Simulation summary

Crystal  Symmetry  Method  Bulk modulus [GPa]  measured
huntite-type yttrium aluminium borate  -  vdW-DF3-opt2  195  -
B2 caesium iodide  -  B3LYP  9  bulk modulus = 12.6 GPa (CsCl type, 286 K, adiabatic, from single-crystal constants, ultrasonic pulse)
zinc-blende aluminium antimonide  -  LAK  52  bulk modulus = 58 GPa (zincblende)
Fe<sub>2</sub>TiO<sub>4</sub> (ferrous orthotitanate)  Imma  AM05  172  Fe2TiO4 (spinel, Fd-3m): bulk modulus = 147 GPa
Y<sub>3</sub>Al<sub>5</sub>O<sub>12</sub> garnet  -  r²SCANh  191  bulk modulus = 186 GPa (garnet)
Bi<sub>2</sub>MnTe<sub>4</sub> (manganese bismuth telluride)  R-3m  optB88-vdW, Reuss's bound, as under hydrostatic pressure  31  -
barringerite (diiron phosphide)  -  rVV10  204  bulk modulus = 165 GPa (powder)
eulytite (bismuth orthosilicate)  -  r²SCAN+D4  70  -